{"compound": "diamond-cubic germanium", "method": "r2SCAN meta-GGA", "polycrystalline longitudinal elastic wave velocity v_l [km s⁻¹]": 5.260, "polycrystalline shear wave velocity [km s⁻¹]": 3.236, "Debye temperature from elastic constants [K]": 374.7, "observed": "longitudinal speed of sound 5.41 km/s, transverse speed of sound 3.2 km/s (cubic), Debye temperature 374 K (compiled low-temperature limit)"}
{"compound": "rock salt yttrium nitride", "method": "PET-MAD-S 1.6 (machine-learned potential)", "polycrystalline longitudinal elastic wave velocity v_l [km s⁻¹]": 7.316, "polycrystalline shear wave velocity [km s⁻¹]": 4.565, "Debye temperature from elastic constants [K]": 610.3}
{"compound": "Na₂BiSbO₄", "space_group": "C2, no. 5", "method": "GGA-PBE", "polycrystalline longitudinal elastic wave velocity v_l [km s⁻¹]": 3.363, "polycrystalline shear wave velocity [km s⁻¹]": 1.919, "Debye temperature from elastic constants [K]": 251.6}
{"compound": "ordered In₀.₇₅Ga₀.₂₅Sb₀.₂₅P₀.₇₅", "space_group": "R3m, no. 160", "method": "PBEsol+D3(BJ)-ATM", "polycrystalline longitudinal elastic wave velocity v_l [km s⁻¹]": 4.582, "polycrystalline shear wave velocity [km s⁻¹]": 2.448, "Debye temperature from elastic constants [K]": 277.0}
{"compound": "Pd", "space_group": "Fm-3m", "method": "PET-OMat-S (machine-learned potential)", "polycrystalline longitudinal elastic wave velocity v_l [km s⁻¹]": 4.242, "polycrystalline shear wave velocity [km s⁻¹]": 1.772, "Debye temperature from elastic constants [K]": 240.2, "observed": "longitudinal speed of sound 4.64 km/s (cubic, 0 K), transverse speed of sound 1900 m/s, or 1.9 km/s (fcc), Debye temperature 267 K"}
{"compound": "beta-silicon carbide", "method": "revPBE", "polycrystalline longitudinal elastic wave velocity v_l [km s⁻¹]": 12.19, "polycrystalline shear wave velocity [km s⁻¹]": 7.773, "Debye temperature from elastic constants [K]": 1155, "observed": "longitudinal speed of sound 11.2 km/s (cubic), Debye temperature 1200 K (3C, quoted as acoustic-phonon Debye temperature, approximate); SiC (phase not stated): transverse speed of sound 7700 m/s (ceramic, hot-pressed)"}
{"compound": "Ag₃In₂BiO₆", "space_group": "C2/m, no. 12", "method": "PBE+D3", "polycrystalline longitudinal elastic wave velocity v_l [km s⁻¹]": 4.304, "polycrystalline shear wave velocity [km s⁻¹]": 1.726, "Debye temperature from elastic constants [K]": 228.8}
{"compound": "MgCd₂Zn₃O₆", "space_group": "P31m, no. 157", "method": "r2SCAN+D3(BJ)-ATM", "polycrystalline longitudinal elastic wave velocity v_l [km s⁻¹]": 5.470, "polycrystalline shear wave velocity [km s⁻¹]": 2.333, "Debye temperature from elastic constants [K]": 333.3}
{"compound": "ZrOTe", "space_group": "P2₁3, no. 198", "method": "GGA-PBE", "polycrystalline longitudinal elastic wave velocity v_l [km s⁻¹]": 4.806, "polycrystalline shear wave velocity [km s⁻¹]": 2.327, "Debye temperature from elastic constants [K]": 292.7}
{"compound": "ordered In₀.₅Ga₀.₅As₀.₂₅P₀.₂₅Sb₀.₅", "space_group": "Cm, no. 8", "method": "PET-MAD-S 1.6 (machine-learned potential)", "polycrystalline longitudinal elastic wave velocity v_l [km s⁻¹]": 4.069, "polycrystalline shear wave velocity [km s⁻¹]": 2.250, "Debye temperature from elastic constants [K]": 245.8}
{"compound": "ordered Ga₀.₂₅Al₀.₇₅P₀.₂₅Sb₀.₂₅As₀.₅", "space_group": "Pm, no. 6", "method": "PET-OMAD-S (machine-learned potential)", "polycrystalline longitudinal elastic wave velocity v_l [km s⁻¹]": 5.238, "polycrystalline shear wave velocity [km s⁻¹]": 2.914, "Debye temperature from elastic constants [K]": 336.9}
{"compound": "In₃Ga₃P₃Sb₂As", "space_group": "Cm, no. 8", "method": "PET-OMAD-S (machine-learned potential)", "polycrystalline longitudinal elastic wave velocity v_l [km s⁻¹]": 4.276, "polycrystalline shear wave velocity [km s⁻¹]": 2.338, "Debye temperature from elastic constants [K]": 262.8}
{"compound": "Al6Sb2PAs3", "space_group": "P31m", "method": "PET-MAD-S 1.6 (machine-learned potential)", "polycrystalline longitudinal elastic wave velocity v_l [km s⁻¹]": 5.474, "polycrystalline shear wave velocity [km s⁻¹]": 3.114, "Debye temperature from elastic constants [K]": 354.5}
{"compound": "cubic strontium titanate", "space_group": "Pm3̄m, no. 221", "method": "SevenNet-0 (machine-learned potential)", "polycrystalline longitudinal elastic wave velocity v_l [km s⁻¹]": 7.756, "polycrystalline shear wave velocity [km s⁻¹]": 4.463, "Debye temperature from elastic constants [K]": 639.8, "observed": "longitudinal speed of sound 8.029 km/s (perovskite, 298 K, Hill average of single-crystal elastic constants, ultrasonic pulse), transverse speed of sound 4.778 km/s (perovskite, 298 K, Hill average of single-crystal elastic constants, ultrasonic pulse), Debye temperature 490 K"}
{"compound": "Cd4TeSe2S", "space_group": "P-42m", "method": "GGA-PBEsol", "polycrystalline longitudinal elastic wave velocity v_l [km s⁻¹]": 3.601, "polycrystalline shear wave velocity [km s⁻¹]": 1.665, "Debye temperature from elastic constants [K]": 182.8}
{"compound": "Ge7C", "space_group": "P-43m", "method": "PET-OMat-S (machine-learned potential)", "polycrystalline longitudinal elastic wave velocity v_l [km s⁻¹]": 4.896, "polycrystalline shear wave velocity [km s⁻¹]": 2.827, "Debye temperature from elastic constants [K]": 341.4}